Simulation summary

Compound & Space group & Case & measured & Method & Remark & Result \\
\hline
Nb2CN & P3m1 & uniaxial [1-100] strain of -2% & - & DFT (PBE) & doubtful & average band velocity magnitude at EF 3.298 10⁵ m/s \\
cubic perovskite ZrBaO3 & - & (111) in-plane biaxial strain of +2% & - & DFT (PBE) & - & strain energy 10.07 meV per atom; half-trace of the in-plane stress tensor (compression negative) 5.472 GPa \\
GaCuCl4 & P2/m & lattice parameters set to CuGaBr4 values & - & PBEsol+D3(BJ) & - & calculated band gap Eg 0.5 eV \\
Sn3HfS8 & Cmmm & P = 1.5 GPa & - & optB88-vdW & - & volume per atom 23 Å³ per atom \\
Co5Cu3 & Pmm2 & - & - & WC & - & D(E) averaged from about 0.2 eV below to about 0.2 eV above EF 0.955 states/eV per atom; spin polarization around the Fermi energy -62.76 %; maximum spin magnetic moment on a single atom 1.680 μ_B \\
SnTaSe4 & P-3m1 & - & - & optB88-vdW & - & volume per atom 25 Å³ per atom \\
ordered Ge0.4Si0.6 & R3m & (0001) in-plane biaxial strain of +1% & - & DFT (PBEsol) & - & cell parameter along the c axis 47.60 Å; crystal density 3.565 g cm⁻³; ⟨dNN⟩ 2.385 Å; minimum first-shell distance around Ge 2.400 Å; maximum distance from Ge to its first-shell neighbors 2.453 Å; out-of-plane strain ε⊥ for the (0001) orientation -0.416 % \\
In6GaAs7 & R3m & +1% biaxial strain in the (0001) plane & - & DFT (PBE) & - & out-of-plane strain ε⊥ for the (0001) orientation -0.571 % \\
MnPTe3 & - & sheet, +1.5% biaxial strain in its plane & - & DFT (LDA) & doubtful & strain energy 3.699 meV per atom \\
CoPtNi6 & P4/mmm & - & - & PET-OMat-S (machine-learned potential) & - & elastic modulus C44 123.4 GPa \\
AlAuTeSe & Pmm2 & - & - & PBE0 & - & calculated band gap Eg 0.2 eV \\
TiCrLiO4 & Imma & +2.4% equibiaxial strain in (010), other strain components zero & - & DFT (PBEsol) & - & magnetic moment per atom 0.0 μB per atom \\
NiPtRu2 & P4/mmm & - & - & DFT (PBE) & - & D(E) averaged from about 0.2 eV below to about 0.2 eV above EF 1.652 states/eV per atom; average band velocity magnitude at EF 3.063 10⁵ m/s \\
rock-salt RbF & - & (110) in-plane biaxial strain of -2% & unstrained RbF (Fm-3m): band gap = 10.3 eV & HSE06@PBE & - & calculated minimum direct band gap 7.699 eV \\
ordered AlSe0.5S0.5 & P-6m2 & - & - & r2SCAN+D3(BJ) & - & direction-averaged hole mass mh (harmonic mean) 0.540 mₑ \\
B1 LaS & - & - & - & DFT (r2SCAN) & without LO-TO splitting & top zone-centre optical mode 258 cm^-1 \\
Sn3Si5 & P-43m & - & - & PET-OMat-S (machine-learned potential) & - & volume per atom 26 Å³ per atom \\
GaCaGeH & P3m1 & - & - & GW (G0W0@PBE) & - & calculated band gap Eg 0.8 eV \\
ordered Cd0.5Zn0.5S & R3m & - & - & Stillinger-Weber (force field) & - & lowest q = 0 optical phonon frequency ν_opt (minus sign if imaginary) 98.45 cm^-1 \\
ordered ZnS0.5Se0.5 & R3m & - & - & DFT (PBEsol) & - & static dielectric constant 10 \\
Cr5In3Ge & P-3c1 & - & - & DFT (PBE) & - & volume per atom 17 Å³ per atom \\
Ge2Bi2Te5 & R3m & - & - & rSCAN & - & effective mass of electrons 0.20 mₑ \\
SnAl2O5 & Cmcm & - & - & DFT (r2SCAN) & doubtful: it includes the strain energy of another functional's geometry & ΔEf -2.7 eV/atom \\
GeSi2N4 & Cc & - & - & DFT (PBE) & - & volume per atom 10 Å³ per atom \\